Computed values

trigonal Al2Ga2P3Sb (P3m1) by PBE+D3(BJ) => average volume per atom 22.3 Å^3/atom
cubic BaS4Sr3 (Pm-3m) by PBE+D3 (remark: doubtful) => average volume per atom 28.4 Å^3/atom
rhombohedral Al2BiO6Ti (R3) by GGA-PBE => average volume per atom 10.6 Å^3/atom
monoclinic Br2Cl3Na5 (C2/m) by GGA-PBEsol => average volume per atom 23.5 Å^3/atom
tetragonal BaO3Ti (P4mm) by GGA-PBEsol => average volume per atom 12.8 Å^3/atom; vs experimental value: volume = 12.86 Å³/atom (diffraction)
PdSn (Pnma) by r²SCAN => average volume per atom 19.5 Å^3/atom; vs experimental value: volume = 18.74 Å³/atom (diffraction)
rock-salt HfC (Fm-3m) by CHGNet 0.3.0 (machine-learned potential) => average volume per atom 12.6 Å^3/atom
alpha-Ta2C (P-3m1) by SevenNet-0 (machine-learned potential) => average volume per atom 14.0 Å^3/atom; vs experimental value: volume = 13.77 Å³/atom (293 K, diffraction)
SiSn (R-3m) by DFT-LDA => average volume per atom 26.3 Å^3/atom
tetragonal N5Ti3VZr (I4mm) by MACE-MPA-0 (machine-learned potential) => average volume per atom 10.1 Å^3/atom
monoclinic BaClSb (Cc) by GGA-PBE => average volume per atom 38.1 Å^3/atom
tetragonal PtRh (P4/mmm) by MACE-MPA-0 (machine-learned potential) => average volume per atom 14.9 Å^3/atom